{"formula": "ordered HgS0.25Se0.5Te0.25", "sg": "Pmm2", "xc": "PET-OMAD-S (machine-learned potential)", "remark": "without LO-TO splitting", "highest Γ-point phonon frequency [cm^-1]": 218}
{"formula": "GaCsTe2", "sg": "C2/c", "case": "keeping the CsGaSe2 lattice", "xc": "DFT-PBEsol", "remark": "without LO-TO splitting", "highest Γ-point phonon frequency [cm^-1]": 241}
{"formula": "CuBiSeO", "sg": "P4/nmm", "case": "biaxially strained by +1.5% in the (001) plane", "xc": "DFT (r2SCAN)", "remark": "without LO-TO splitting", "highest Γ-point phonon frequency [cm^-1]": 399}
{"formula": "CaCo2Si2", "sg": "I4/mmm", "case": "+2.4% biaxial strain in the (001) plane", "xc": "DFT-PBEsol", "remark": "without LO-TO splitting", "highest Γ-point phonon frequency [cm^-1]": 380}
{"formula": "ZnHgMgSe3", "sg": "P3m1", "case": "biaxially strained by -2% in the (11-20) plane", "xc": "DFT-PBEsol", "remark": "without LO-TO splitting", "highest Γ-point phonon frequency [cm^-1]": 298}
{"formula": "Hf2RhNi", "sg": "P4/mmm", "xc": "optB86b-vdW", "remark": "without LO-TO splitting", "highest Γ-point phonon frequency [cm^-1]": 166}
{"formula": "chalcopyrite silver gallium sulfide", "sg": "I-42d", "experiment": "highest zone-centre phonon 368.3 cm⁻¹ (E(TO) mode)", "xc": "MACE-MPA-0 (machine-learned potential)", "remark": "without LO-TO splitting", "highest Γ-point phonon frequency [cm^-1]": 325}
{"formula": "ScTaN2O", "sg": "Ima2", "xc": "DFT-PBEsol", "remark": "without LO-TO splitting", "highest Γ-point phonon frequency [cm^-1]": 923}
{"formula": "AlYSc2O6", "sg": "R-3", "xc": "DFT-PBEsol", "remark": "without LO-TO splitting", "highest Γ-point phonon frequency [cm^-1]": 648}
{"formula": "ordered SrGaAlTe0.5S3.5", "sg": "Cm", "case": "-2.4% uniaxial deformation along [100]", "xc": "DFT-PBEsol", "remark": "without LO-TO splitting", "highest Γ-point phonon frequency [cm^-1]": 460}
{"formula": "CaReF6", "sg": "R-3", "case": "-1% biaxial strain in the (11-20) plane", "xc": "PET-OMat-S (machine-learned potential)", "remark": "without LO-TO splitting", "highest Γ-point phonon frequency [cm^-1]": 632}
{"formula": "CoSi (cobalt monosilicide)", "sg": "Immm", "case": "strained +3.38% in shear between [010] and [001]", "experiment": "unstrained CoSi (B20 cubic, P213): highest zone-centre phonon 423.4 cm⁻¹ (single crystal, 40 K, inelastic neutron scattering)", "xc": "DFT-PBEsol", "remark": "without LO-TO splitting", "highest Γ-point phonon frequency [cm^-1]": 523}
{"formula": "CuGeAsTe", "sg": "R3m", "xc": "SevenNet-0 (machine-learned potential)", "remark": "without LO-TO splitting", "highest Γ-point phonon frequency [cm^-1]": 205}
{"formula": "stannite copper zinc germanium selenide", "case": "-2.4% uniaxial deformation along [100]", "xc": "DFT (LDA)", "remark": "without LO-TO splitting", "highest Γ-point phonon frequency [cm^-1]": 268}
{"formula": "ordered Rb2Sr2As0.5P0.5Bi", "sg": "I4mm", "case": "keeping the Cs4Sr4AsPBi2 lattice", "xc": "hybrid DFT (HSE06)", "remark": "without LO-TO splitting", "highest Γ-point phonon frequency [cm^-1]": 182}
{"formula": "PbSrP", "sg": "P4/nmm", "xc": "optB88-vdW", "remark": "without LO-TO splitting", "highest Γ-point phonon frequency [cm^-1]": 304}
{"formula": "Fe2CaSi2N", "sg": "I4/mmm", "xc": "hybrid DFT (HSE06)", "remark": "without LO-TO splitting", "highest Γ-point phonon frequency [cm^-1]": 991}
{"formula": "RuTaN2", "sg": "Pmma", "xc": "DFT-PBEsol", "remark": "without LO-TO splitting", "highest Γ-point phonon frequency [cm^-1]": 613}
{"formula": "ScAsTe", "sg": "P4/nmm", "xc": "hybrid DFT (HSE06)", "remark": "without LO-TO splitting", "highest Γ-point phonon frequency [cm^-1]": 217}
{"formula": "MgCaSb", "sg": "I4/mmm", "xc": "DFT (r2SCAN)", "remark": "without LO-TO splitting", "highest Γ-point phonon frequency [cm^-1]": 247}
{"formula": "PbCu2Te3", "sg": "Imm2", "case": "keeping the Cu2SnTe3 lattice", "xc": "SevenNet-0 (machine-learned potential)", "remark": "without LO-TO splitting", "highest Γ-point phonon frequency [cm^-1]": 199}
{"formula": "Ti3NbN4", "sg": "Pm-3m", "xc": "PET-OMAD-S (machine-learned potential)", "remark": "without LO-TO splitting", "highest Γ-point phonon frequency [cm^-1]": 579}
{"formula": "ZnP2", "sg": "P63/mmc", "xc": "MACE-MPA-0 (machine-learned potential)", "remark": "without LO-TO splitting", "highest Γ-point phonon frequency [cm^-1]": 329}
{"formula": "GeSbSe3", "sg": "R-3", "case": "+1% uniaxial deformation along [1-100]", "xc": "r²SCAN+D3(BJ)", "remark": "without LO-TO splitting", "highest Γ-point phonon frequency [cm^-1]": 322}